DFT results

## Cu5Al4Si in #12
DFT (r2SCAN) results
magnetization M: 0.00 Bohr magnetons per atom

## CaCd2 in #74
DFT (r2SCAN) results
cell volume per atom: 26.1 Å³/atom

## Sr2Sb2O2S3 in #15
an independent-particle absorption spectrum (r²SCAN+rVV10, shifted to HSE06's gap) results
birefringence (λ = 589 nm): 1.163
RI at 589 nm: 3.04
calculated optical absorption edge minus bandgap: 0.12 eV

## BiBeHBO4(OH) in #1
an optimally tuned hybrid with spin-orbit coupling results
calculated Eg: 5.84 eV

## BaHgS2 in #26
r²SCAN+rVV10 results
cell volume per atom: 27.8 Å³/atom
experiment: volume = 27.86 Å³/atom (296 K, diffraction)

## LiMg4AlP4 in #12
LAK results
cell volume per atom: 18.4 Å³/atom

## Hg3TeS2 in #44, temperature: 300
a constant relaxation time in r²SCAN with spin-orbit coupling results
S (undoped, T = 300 K): -21 μV/K

## YTe in P63/mmc
PBEsol with the coupling to phonons results
electronic specific heat coefficient γ: 5.29 mJ/(mol K²)

## β-OsP4 in P-1
DFT (r2SCAN) results
formation energy from the elements: -0.47 eV atom⁻¹

## MgHgIn in #107
DFT (r2SCAN) results
solar absorption efficiency of a flat surface: 11 %
localised surface plasmon Q factor (−ε1/ε2) for 250 nm light: 3.42
reflectance R at λ = 250 nm: 81 %
visible light transmittance of a film 10 nm thick: 19 %
polarization-dependent reflectance difference (250 nm): 0 points

## BaRhSn2Sb in I4mm, wavelength: 633, thickness: 10
PBEsol, for the best-conducting or the mean polarisation results
lowest plasmon energy (best-conducting or mean polarization): 12.03 eV

## SrZnVO4(OH) in #19
r²SCAN+rVV10 results
magnetization M: 0.00 Bohr magnetons per atom

## RbLiHfTe3 in #11
DFT (r2SCAN) results
crystal density: 5.40 g cm⁻³
energy above the lowest-energy combination of other phases: -9 meV/atom
cohesive energy of the solid: 3.74 eV atom⁻¹

## CsCd4As3 in #123, temperature: 300
Boltzmann equation in PET-MAD, on a structure that the potential relaxed and DFT didn't results
κC/(κP + κC) at 300 K (phonon BTE, ML potential): 11 %
four-phonon scattering fraction for heat-carrying phonons at 300 K (BTE, MLIP): 16 %
phonon mean free path at which the normalized cumulative κL reaches 0.5 (BTE with an MLFF, T = 300 K): 10.4 nm

## Ca4PdCd3 in P4/mmm
DFT-PBEsol results
electrical resistivity of a square nanowire 8 nm wide at 300 K: 19.5 μΩ-cm

## NbP2 in C2/m
PBEsol, fully quasi-harmonic results
full-QHA αV/3 at 300 K (PBEsol): 5.3 10⁻⁶/K